First-principles data

LDA predicts that LaTiO₂Te (space group P4/mmm) has a density of states within about 0.2 eV of the Fermi level of 0.436 states/eV per atom.

MACE-MPA-0 (machine-learned potential) gives VFeC (space group P3m1) (-0.8% uniaxial strain along [0001]) an energy relative to the unstrained cell of 0.325 meV/atom and a uniaxial stress, positive in tension of -1.272 GPa.

AM05 gives tetragonal monostrontium ruthenate (space group I4/mcm) (+1.5% (110) biaxial strain) a net moment of 0.32 μB per atom. Experimentally, unstrained SrRuO3 (orthorhombic perovskite, Pnma) has a saturation moment per atom of 0.28 μB.

PBEsol gives L10 PtPd (space group P4/mmm) (-1% (001) biaxial strain) a lattice constant a of 2.724 Å, a lattice constant c of 3.955 Å, a density of 17.06 g/cm³, a mean distance to the nearest neighbour of 2.724 Å, a shortest distance from Pt to its first shell of neighbours of 2.724 Å and a longest distance from Pt to its first shell of neighbours of 2.761 Å.

EAM (force field) predicts that PtCo₂Pd₅ (space group Pm) (remark: without LO-TO splitting) has a top optical phonon of 244 cm⁻¹.

LDA gives Nb2AsP (space group Cm) (+2% uniaxial strain along [001]) a density of states within about 0.4 eV of the Fermi level of 0.276 states/eV per atom, an energy relative to the unstrained cell of 4.540 meV/atom and a uniaxial stress, positive in tension of 4.467 GPa.

r2SCAN gives RuIn₃ (space group P4₂/mnm) (uniaxial strain ∥ [001]: +3%) a mean transverse strain of -0.853 %.

PET-MAD-S 1.6+D3(BJ) (machine-learned potential) gives ordered In₀.₄Ga₀.₂Al₀.₄P (space group R3m) (-1% (101̄0) biaxial strain) a volume of 21.9 Å³ per atom.

rigid-ion Morse (force field) gives rutile germanium oxide (space group P4₂/mnm) (+2% (001) biaxial strain) a volume of 9.7 Å³ per atom. Experimentally, unstrained GeO2 (P42/mnm) has a volume of 9.23 Å³/atom (diffraction).

LAK gives AgCrTe2 (space group R3m) a density of states within about 0.2 eV of the Fermi level of 0.085 states/eV per atom, a spin polarisation near the Fermi level of 89.12 % and a largest spin moment on one atom of 3.275 μB.

PBEsol predicts that ZrW₃Si₈ (space group Cm) has an energy of formation of -0.21 eV per atom.

EAM (force field) gives Ag₃Pt (space group Pm3̄m) (+2.25% (001) biaxial strain) a volume of 16.2 Å³ per atom.

MACE-MPA-0 (machine-learned potential) predicts that Ta₄PtAl₁₁ (space group C222) has a lowest optical phonon at the zone centre (negative if imaginary) of 56.73 cm⁻¹.

RPBE gives a sheet of SnPtTe₄ (+1.2% equibiaxial in-plane strain) an ionization potential of 4.89 eV.

r2SCAN predicts that SnSi₁₃ (space group R3) has a hole mass (harmonic mean over directions) of 0.215 m_e, a shear modulus (Hill average) of 63.94 GPa, a Young's modulus (Hill average) of 155.5 GPa, an elastic constant C11 of 183.7 GPa and an elastic constant C12 of 49.23 GPa.

PBEsol gives Hg₄Cr₂As₃I₃ (space group Pm) a net moment of 0.66 μB per atom.